First-principles data

Calculations on ZnPbF6 (R-3) (+1% uniaxial strain along [1-100]) with HSE yield a mean atomic volume of 15.3 Å3/atom. In the lab, unstrained ZnPbF6 (R-3) shows a volume of 13.86 Å³/atom (diffraction).
With OFR2, we obtain for Ag2ZrP2 (P-3m1) a mean atomic volume of 18.1 Å3/atom.
With r²SCAN, we obtain for Sc3Cu2Zn3 (P-62m) a mean atomic volume of 17.1 Å3/atom.
Calculations on In3Al2P4Bi (R3m) with GFN1-xTB (tight binding) yield a mean atomic volume of 27.0 Å3/atom.
With rVV10, we obtain for MoV2S6 (R-3) (+1.6% uniaxial strain along [11-20]) a mean atomic volume of 18.0 Å3/atom.
With MACE-MPA-0+D3(BJ) (machine-learned potential), we obtain for tetragonal YNbO4 a mean atomic volume of 12.7 Å3/atom. Experimentally, YNbO4 (C2/c) has a volume of 12.22 Å³/atom (diffraction).
Calculations on InBN2 (P-4m2) with r²SCAN yield a mean atomic volume of 10.0 Å3/atom.
Calculations on Ga2CO (P-4m2) with r²SCAN yield a mean atomic volume of 12.2 Å3/atom.
Calculations on SrCaBr4 (Cmmm) with DFT-LDA yield a mean atomic volume of 33.8 Å3/atom.
With OFR2, we obtain for P-Ti3AlC a mean atomic volume of 14.3 Å3/atom.
Calculations on MgTiO3 (Cmcm) with r²SCAN+D3(BJ) yield a mean atomic volume of 9.5 Å3/atom. In experiments on MgTiO3 (R-3), the volume is 10.25 Å³/atom (diffraction).
With GGA-PBEsol, we obtain for Ga3Al2N5 (Imm2) a mean atomic volume of 11.0 Å3/atom.
Calculations on Pt4NiPd3Si4 (I-42m) with r²SCAN yield a mean atomic volume of 14.1 Å3/atom.
Calculations on Ni3In (Pm-3m) with r²SCAN yield a mean atomic volume of 12.6 Å3/atom.
With DFT-LDA, we obtain for WAg2Cu (I4/mmm) a mean atomic volume of 14.7 Å3/atom.
Calculations on AlB2PAs2 (Imm2) (at 5 GPa) with r²SCAN yield a mean atomic volume of 15.2 Å3/atom.